First-principles data

According to vdW-DF-cx, Zn2SSe (Pmn2_1, #31) has a V/N of 21.7 A^3/atom.
At the DFT-LDA level, Ga2InN3 (P6_3/mcm, #193) shows a V/N of 16.3 A^3/atom.
According to SevenNet-l3i5 (machine-learned potential), SnGeSi2O8 (C2) has a V/N of 16.3 A^3/atom.
At the DFT (PBEsol) level, CdSrSbF (P4/nmm, #129) shows a V/N of 22.9 A^3/atom.
According to PET-MAD-S 1.6+D3(BJ) (machine-learned potential), Hf2ZrBa3O9 (P4/mmm, #123) has a V/N of 14.5 A^3/atom.
At the PET-OMat-S (machine-learned potential) level, VNCl (Cmmm) shows a V/N of 13.8 A^3/atom.
According to DFT (PBEsol), tungsten diphosphide (C2/m, #12) (+1.5% uniaxial strain along [010]) has a V/N of 14.6 A^3/atom. Experiment gives unstrained WP2 (C2/m) a volume of 14.60 Å³/atom (diffraction).
At the DFT (r2SCAN) level, rock-salt sodium bromide (at 6 GPa) shows a V/N of 21.9 A^3/atom. In the lab, NaBr (Fm-3m) at ambient pressure shows a volume of 26.65 Å³/atom (305 K, diffraction).
According to DFT (PBE), Al15AuMn4La5 (I4mm, #107) has a V/N of 20.8 A^3/atom.
At the vdW-DF2 level, B2NP (P-6m2, #187) shows a V/N of 13.4 A^3/atom.
At the DFT (PBEsol) level, GeSi3O8 (C2, #5) shows a V/N of 14.5 A^3/atom.
At the rev-vdW-DF2 level, GaIn3Se4 (P3m1, #156) (+1% biaxial strain in the (0001) plane) shows a V/N of 29.1 A^3/atom.
At the MACE-MPA-0 (machine-learned potential) level, Mg2Co3Ni3C2 (P-4m2) (-3% biaxial strain in the (001) plane) shows a V/N of 10.4 A^3/atom.
At the DFT (PBE) level, Al3InC3 (P-6m2, #187) shows a V/N of 13.8 A^3/atom.
At the DFT-LDA level, hcp niobium (P6_3/mmc, #194) shows a V/N of 17.5 A^3/atom. Experiment gives Nb (Im-3m) a volume of 18.56 Å³/atom (diffraction).
At the EAM (force field) level, Cu3Ni (C2/m, #12) shows a V/N of 11.6 A^3/atom.